Simulation summary

With optB88-vdW, we obtain for Rb₂PdF₂I₂ (space group Pmm2) a V/N of 30.7 Å³ per atom.
Calculations on HfCuZn₆ (space group P4/mmm) with r2SCAN+rVV10 yield a V/N of 14.3 Å³ per atom.
Calculations on Ti2PtPdGa2 (space group P-6m2) with GGA-PBEsol yield a V/N of 14.9 Å³ per atom.
With BEEF-vdW, we obtain for NaLuTe₂ (space group P3̄m1) a V/N of 31.7 Å³ per atom.
Calculations on Ti2WRh3 (space group P4/mmm) with SevenNet-l3i5 (machine-learned potential) yield a V/N of 15.0 Å³ per atom.
With GAM, we obtain for K2Na2MgZn3P4 (space group Fmm2) a V/N of 22.4 Å³ per atom.
In experiments on PtS2 (P-3m1), the volume is 18.26 Å³/atom (diffraction). With GFN1-xTB (tight binding), we obtain for 1T-PtS2 (space group P-3m1) (remark: doubtful: it relaxed to a cell whose proportions differ from the given one's by over 8%) a V/N of 16.2 Å³ per atom.
With HISS+SOC, we obtain for Y₂ZnNi₃ (space group R3̄m) a V/N of 16.1 Å³ per atom.
With GGA-PBEsol, we obtain for SrReGe (space group P4/nmm) (remark: doubtful) a V/N of 24.1 Å³ per atom.
Calculations on ordered GeS₀.₂Se₀.₆Te₀.₂ (space group R3m) (at 3 GPa) with r²SCAN yield a V/N of 22.2 Å³ per atom.
Calculations on SrPdAuSiGe (space group C2) with GAM yield a V/N of 20.4 Å³ per atom.
With r²SCAN, we obtain for ordered Cs₀.₇₅Rb₀.₂₅Br (space group Cmmm) (uniaxially strained by +2% along [001]) a V/N of 47.4 Å³ per atom.
Calculations on ScNbP₂ (space group R3̄m) with GGA-PBEsol yield a V/N of 16.7 Å³ per atom.
In the lab, TaPd3 (I4/mmm) shows a volume of 15.01 Å³/atom (diffraction). With HSE, we obtain for TaPd₃ (space group R3̄m) a V/N of 15.2 Å³ per atom.
Calculations on FrAu₃S₂ (space group C2/m) with PET-MAD-S 1.6 (machine-learned potential) (remark: doubtful: it relaxed to a cell whose proportions differ from the given one's by over 8%) yield a V/N of 31.0 Å³ per atom.
With r²SCAN, we obtain for TiTa2Nb3N6 (space group P3m1) a V/N of 10.6 Å³ per atom.
With r²SCAN, we obtain for Ga₄C₃ (space group R3̄m) a V/N of 12.3 Å³ per atom.
Experimentally, unstrained VB2 (P6/mmm) has a volume of 7.93 Å³/atom (295 K, diffraction). Calculations on AlB2-type VB2 (space group P6/mmm) (+1.5% uniaxial strain along [0001]) with r²SCAN yield a V/N of 7.8 Å³ per atom.
With GGA-PBEsol, we obtain for MgCN2 (space group R-3m) (+1.5% biaxial strain in the (0001) plane) a V/N of 11.1 Å³ per atom.
Calculations on Sn₃S₅Se (space group P31m) (+1.5% isotropic strain within the (0001) plane) with r2SCAN+D3(BJ) yield a V/N of 24.0 Å³ per atom.
Calculations on Ta₂NbRu (space group P4/mmm) (-1.5% isotropic strain within the (100) plane) with GGA-PBEsol yield a V/N of 16.1 Å³ per atom.
Calculations on CaLaPt (space group Cmcm) with HSE yield a V/N of 31.7 Å³ per atom.
With PET-OMat-S (machine-learned potential), we obtain for VNiPt₂ (space group P4/mmm) a V/N of 13.9 Å³ per atom.
Calculations on cesium tin bromide (space group I4/mcm) with HSE yield a V/N of 39.8 Å³ per atom.
Calculations on LaYO₂Se (space group I4mm) with r2SCAN+D3(BJ) yield a V/N of 18.9 Å³ per atom.
Calculations on BaSrAg4Ge2Si2 (space group Amm2) with HSE yield a V/N of 21.8 Å³ per atom.
Calculations on Cr₂MoRh₆Pt₃ (space group C2/m) with GGA-PBEsol yield a V/N of 13.8 Å³ per atom.
Calculations on Ga3Al2N5 (space group Imm2) with GGA-PBEsol yield a V/N of 11.0 Å³ per atom.
With r²SCAN, we obtain for SbAl₃BAs₅ (space group R3m) a V/N of 22.8 Å³ per atom.
With r2SCAN+rVV10, we obtain for TaNiRhZn (space group I-4m2) a V/N of 13.5 Å³ per atom.
Experiment gives unstrained ZrCo2 (Fd-3m) a volume of 13.89 Å³/atom (diffraction). Calculations on C15 ZrCo₂ (space group Fd3̄m) (uniaxially strained by -1.6% along [001]) with MS2 yield a V/N of 13.1 Å³ per atom.
Calculations on Ga₂Te₂Se (space group I4₁md) with HSE yield a V/N of 35.1 Å³ per atom.